We ran DFT (PBEsol) on MnCo2Se4 (C2/m, No. 12) and found that its volume is 15.8 Å^3/atom.
We ran DFT (PBEsol) on carbon (Cmcm, No. 63) and found that its volume is 6.1 Å^3/atom. In the lab, C (Fd-3m) shows a volume of 5.67 Å³/atom (303 K, diffraction).
We ran HSE06 hybrid DFT on tantala (C2/m, No. 12) (+2.4% uniaxial strain along [001]) and found that its volume is 18.3 Å^3/atom. Experimentally, unstrained Ta2O5 (Pmmm) has a volume of 12.73 Å³/atom (diffraction).
We ran PET-MAD-S 1.6+D3(BJ) (machine-learned potential) on rock-salt potassium bromide (-1.5% uniaxial strain along [111]) and found that its volume is 34.9 Å^3/atom. Experiment gives unstrained KBr (Fm-3m) a volume of 35.94 Å³/atom (diffraction).